Calculated properties

According to PBEsol, Ga2PAs [P-4m2] (remark: without LO-TO splitting) has a maximum zone-center phonon frequency (no LO-TO splitting) of 357 cm-1. At the RPBE+D3 level, an isolated sheet of CuF₂ (+2.4% biaxial strain in its plane) shows a mh* (harmonic average over directions) of 1.956 m_0 and a largest local spin magnetic moment μ_spin of 0.689 μ_B. According to LDA, Nb₅MoCN₅ [P3m1] (at 8 GPa) has a near-Fermi-level density of states (DOS, window half-width ≈ 0.4 eV) of 0.487 states/eV per atom. According to GW (G0W0 from PBE), HfGe2TiO8 [C2/m] (-1% biaxial strain in the (010) plane) has a computed band gap of 3.16 eV. When TiPbO3 (P4mm) is measured, the volume is 12.66 Å³/atom (90 K, diffraction). According to PBE, tetragonal TiPbO₃ [P4mm] (remark: doubtful: it relaxed to a cell whose proportions differ from the given one's by over 8%) has a mean atomic volume of 14.1 Å^3/atom. At the rev-vdW-DF2 level, ordered Sn₀.₂₅Ge₀.₇₅Se₀.₅Te₀.₅ [Pm] (-0.5% biaxial strain in the (001) plane) shows a strain energy of 0.391 meV per atom and an average in-plane stress (σxx + σyy)/2 (tensile > 0) of -0.413 GPa. At the PW91 level, tetragonal WO₃ [P4/nmm] (+2.25% uniaxial strain along [001]) shows a strain energy of 1.937 meV per atom and a uniaxial tensile stress (negative in compression) of 1.948 GPa. At the r2SCAN level, InBAl2Sb4 [Pm] (remark: doubtful: the gap is so narrow that the bands may be inverted) shows a mh* (harmonic average over directions) of 0.120 m_0. According to PBEsol, AlYSe₃ [R3̄c] has a calculated density of 5.258 g/cc, a mean nearest-neighbor separation of 2.572 Å, a lattice parameter along the a axis of 7.027 Å, a lattice constant c of 15.63 Å and an average distance from the Y site to its 3 nearest neighbors of 2.782 Å. According to PBEsol, Hf₂CAl [Imm2] has a formation enthalpy of -0.29 eV per atom. According to PBEsol, Pd₂PtZrGe₂ [P2/m] has a near-Fermi-level density of states (DOS, window half-width ≈ 0.4 eV) of 0.596 states/eV per atom. According to r2SCAN, VSi₅C₆ [P3m1] (no spin) has a near-Fermi-level density of states (DOS, window half-width ≈ 0.4 eV) of 0.165 states/eV per atom. At the r2SCAN+D3(BJ) level, ordered AlP₀.₅As₀.₅ [P3m1] shows a mh* (harmonic average over directions) of 0.393 m_0. When ZnS (P63mc) is measured, the C33 is 140.8 GPa, the C44 is 28.6 GPa and the Poisson's ratio is 0.31 (single crystal). When ZnS (F-43m) is measured, the transverse speed of sound is 2.78 km/s (from the shear modulus and density). When ZnS (cubic, F-43m) is measured, the Debye temperature is 330 K. When ZnS (sphalerite, F-43m) is measured, the longitudinal speed of sound is 5.31 km/s (mean value for mineral). According to PBEsol, wurtzite ZnS has a c33 of 149.7 GPa, a c44 of 28.30 GPa, a polycrystalline Poisson's ratio ν (Hill average) of 0.314, a longitudinal wave velocity of the polycrystalline aggregate of 5.441 km/s, a shear sound speed (polycrystalline) of 2.833 km/s and an elastic-constant Debye temperature TD of 352.6 K. According to PBE, Ni₃Pt₂Fe₅ [P2/m] (remark: doubtful: it includes the strain energy of another functional's geometry) has a formation enthalpy of -0.09 eV per atom. According to PET-OMat-S (machine-learned potential), Zn₇Se₂Te₅ [R3m] has a wavenumber of the lowest-lying optical phonon at the Brillouin zone centre (negative if imaginary) of 22.42 cm-1. At the PBE level, Sn₃Cu₂Ni₆Pd [P3̄m1] (at 4.5 GPa) shows a mean atomic volume of 13.3 Å^3/atom. According to PBEsol, CdPb₅Te₆ [C2/m] (+2% uniaxial strain along [100]) has a maximum first-shell Cd–neighbour separation r_max of 3.100 Å and an average transverse strain of -0.676 %. At the r2SCAN level, ordered TiTe₀.₂₅S₀.₇₅ [P6̄m2] (+1.5% shear strain between [1-100] and [11-20]) shows a near-Fermi-level density of states (DOS, window half-width ≈ 0.2 eV) of 0.617 states/eV per atom, a strain energy of 0.689 meV per atom and a shearing stress (τ) of 0.884 GPa. At the HSE06 level, CuCs₂AsCl₆ [Fm3̄m] (on the lattice of Cs2CuAsBr6) shows a computed minimum direct band gap of 2.776 eV. At the r2SCAN level, natrite (Na₂CO₃) (+0.75% biaxial strain in the (001) plane) shows a conduction-band effective mass of 0.61 m_0. According to PBEsol, cubic Ag₂O has a c11 of 88.48 GPa, a c12 of 86.83 GPa and a c44 of -2.50 GPa. According to PET-MAD-S 1.6+D3(BJ) (machine-learned potential), ordered Ge₀.₅Si₀.₅C [R3m] (at 2 GPa) has a mean atomic volume of 11.8 Å^3/atom. At the PBE+D3(BJ) level, VMo₃S₇Se [Cm] (at 2 GPa) shows a maximum first-shell Se–neighbour separation r_max of 2.504 Å and a ΔV/V0 of -3.401 %.